DFT-PBEsol gives chalcopyrite CuInTe2 ((100) plane strained biaxially by +1.5%) a computed band gap of 0.0 eV. In experiments on unstrained CuInTe2 (chalcopyrite, I-42d), the band gap is 0.95 eV (298 K).
DFT-r2SCAN predicts that Ta4WN5 (space group P-6m2) (-1% uniaxial strain along [0001]) has a density of states within about 0.2 eV of the Fermi level of 0.210 states/eV per atom, an energy relative to the unstrained cell of 2.362 meV/atom and a uniaxial stress, positive in tension of -7.180 GPa.
DFT-PBE gives TaSi7C8 (space group No. 160) (ε_[0001] = +0.8%, uniaxial) (remark: doubtful: the average over energy may be far from the value at the Fermi level itself, and can even change the other way) a density of states within about 0.4 eV of the Fermi level of 0.145 states/eV per atom.
PBE0@PBE predicts that ZnTe (space group No. 180) has a computed band gap of 1.9 eV. As measured, ZnTe (F-43m) has a band gap of 2.28 eV (298 K).
DFT-PBE gives BeGeCTe (space group I212121) (remark: doubtful) a density of states within about 0.2 eV of the Fermi level of 0.121 states/eV per atom.
MACE-MPA-0 (machine-learned potential) predicts that RuIr2Co (space group No. 12) ((001) plane strained biaxially by +1.6%) has an energy relative to the unstrained cell of 12.78 meV/atom and a mean in-plane stress, positive in tension of 9.102 GPa.
AM05 gives CsLiWO4 (space group No. 216) a formation energy of -2.3 eV per atom.
DFT-r2SCAN gives Hf3C2 (space group No. 194) a volume of 15 Å³ per atom.
DFT (LDA) gives CuPt-ordered InAlP2 a computed band gap of 1.3 eV. In experiments on Al0.5In0.5P (alloy, F-43m), the smallest direct gap is 2.69 eV (film, 5 K).
PBE+D3(BJ) predicts that Al3InP4 (space group No. 215) (ε_[001] = -0.5%, uniaxial) has an energy relative to the unstrained cell of 0.126 meV/atom and a uniaxial stress, positive in tension of -0.375 GPa.
DFT-PBEsol predicts that VNbAs2Cl2 (space group No. 10) has a formation energy of -0.6 eV per atom.
DFT-PBE predicts that B2 CoAl (space group Pm-3m) (at 3 GPa) has a volume of 11 Å³ per atom.
revPBE+D3(BJ) gives GeSiO4 (space group P21) (+0.8% biaxial strain in the (001) plane) (remark: doubtful) a hole mass (harmonic mean over directions) of 2.801 m_e.
HSE03 gives YTaCl8 (space group No. 3) a computed band gap of 2.8 eV.
DFT-HSE06 gives Ge2SSe (space group No. 31) (under 1.5 GPa) a computed smallest direct gap of 1.647 eV. Measurements on Ge2SSe (alloy, Pnma) at ambient pressure find a smallest direct gap of 1.38 eV (polarised absorption and photoreflectance).
DFT-PBEsol gives rutile TiO2 (remark: doubtful) a static dielectric constant of 442. In the lab, it shows a static permittivity of 96 (rutile, 293 K, at 3 GHz).